DFT results

With HSE06, we obtain for OsScP (R3) a theoretical energy gap of 0.00 eV.
Calculations on GaS (R3m) with HSE06+D3 yield a theoretical energy gap of 2.18 eV. Experimentally, GaS (3-layer polytype, R3m) has a band gap of 2.53 eV (nanostructure, optical).
With HSE06, we obtain for Pb2O3 (P21/c) a theoretical energy gap of 2.00 eV.
With an optimally tuned hybrid with spin-orbit coupling, we obtain for BeMgTe2 (I-42d) a theoretical energy gap of 3.17 eV.